At the MACE-MPA-0 (machine-learned potential) level, CrTiCSi (space group R3m, No. 160) (-1.5% uniaxial strain along [0001]) shows an energy relative to the unstrained cell of 2.146 meV/atom and a uniaxial stress, positive in tension of -3.795 GPa.
When unstrained GaAs (F-43m) is measured, the band gap is 1.43 eV (bulk). According to HSE06@PBE, GaAs (-1% biaxial strain in the (110) plane) has a calculated smallest direct gap of 1.332 eV.
In experiments on GaP0.5As0.5 (alloy, F-43m), the band gap is 2.05 eV. At the PBE0 level, Ga2PAs (space group P3m1) shows a calculated band gap of 2.2 eV.
At the LDA level, a two-dimensional (2D) nanosheet of MoVS4 shows a calculated band gap of 0.0 eV.
At the LDA level, GeSO3 (space group P21/m, No. 11) (remark: doubtful: it relaxed to a cell whose proportions differ from the given one's by over 8%) shows a formation energy of -1.5 eV/atom.
As measured, HfS2 (P-3m1) has a band gap of 2.0 eV (1T layered). According to PBE+D3(BJ), 1T-HfS2 has a calculated band gap of 0.8 eV.
At the PBE level, Zn2MnTe3 (space group Cm, No. 8) (-0.8% uniaxial strain along [100]) shows a net magnetic moment of 0.0 μB/atom.
At the r2SCAN level, Ru3Ir (space group Pmm2) (-1.5% biaxial strain in the (010) plane) shows a volume of 13 Å³/atom.
At the WC level, Mo2WTaN4 (space group P3m1, No. 156) shows a density of states within about 0.2 eV of the Fermi level of 0.344 states/eV per atom.
At the PBEsol level, half-Heusler CuMgSb (+0.75% biaxial strain in the (001) plane) (remark: without LO-TO splitting) shows a highest zone-center phonon frequency of 220 cm-1.
According to SevenNet-l3i5 (machine-learned potential), InTaScC (space group P-3m1, No. 164) (P3m1 order with 0% unlike pairs) has a volume of 17 Å³/atom.
At the SevenNet-l3i5 (machine-learned potential) level, Sn2MgCd3O8 (space group Pm, No. 6) (+1% biaxial strain in the (100) plane) shows an energy relative to the unstrained cell of 1.643 meV/atom and a mean in-plane stress, positive in tension of 2.029 GPa.
According to PBEsol, Hf3NbO8 (space group C222, No. 21) (+1.6% uniaxial strain along [100]) has a lattice constant a of 5.718 Å, a lattice constant b of 10.25 Å, a lattice constant c of 5.564 Å, a density of 7.704 g/cm³, a mean distance to the nearest neighbour of 2.041 Å and a shortest distance from Hf to its first shell of neighbours of 2.048 Å.
According to PBE, Zn4Mg3O7 (space group R3m, No. 160) (R3m order with 14% unlike pairs) has a density of 4.299 g/cm³, a mean distance to the nearest neighbour of 1.997 Å, a lattice constant a of 3.268 Å and a lattice constant c of 55.93 Å.
At the HSE06@PBE level, YGaAl2N4 (space group P-42m) (-0.5% uniaxial strain along [001]) shows a calculated smallest direct gap of 3.803 eV.
In experiments on SnMnO3 (R-3), a = 5.359, c = 14.505 Å (diffraction). According to PBEsol, ilmenite-type SnMnO3 has a lattice constant a of 5.362 Å, a lattice constant c of 14.39 Å, a density of 6.163 g/cm³, a mean distance to the nearest neighbour of 2.065 Å, a shortest distance from Mn to its first shell of neighbours of 2.091 Å and a longest distance from Mn to its first shell of neighbours of 2.302 Å.
According to MACE-MPA-0 (machine-learned potential), Ti2N2O (space group Cmc21, No. 36) has a bulk modulus of 69 GPa.
At the r2SCAN+rVV10 level, AlBN2 (space group P3m1, No. 156) shows a formation energy of -1.2 eV/atom.
At the LDA level, Li2PtPdZn4 (space group R-3m) (-1% uniaxial strain along [11-20]) shows a lattice constant c of 20.58 Å, a density of 9.142 g/cm³, a mean distance to the nearest neighbour of 2.564 Å, a shortest distance from Pd to its first shell of neighbours of 2.567 Å, a longest distance from Pd to its first shell of neighbours of 2.572 Å and a mean transverse strain of 0.454 %.
According to CHGNet 0.3.0 (machine-learned potential), NbTiO4 (space group I-4m2, No. 119) (+0.8% biaxial strain in the (001) plane) has a volume of 13 Å³/atom.
At the PW91 level, Co3HgC (space group Pm-3m) shows a calculated band gap of 0.0 eV.
According to HSE06, ZnMgAsI (space group P3m1, No. 156) has a calculated band gap of 1.4 eV.
According to r2SCAN, ScGe2SbSe5 (space group P3m1, No. 156) has a calculated band gap of 0.7 eV.
At the PBEsol level, PdTi7Si8 (space group Pm, No. 6) shows a volume of 15 Å³/atom.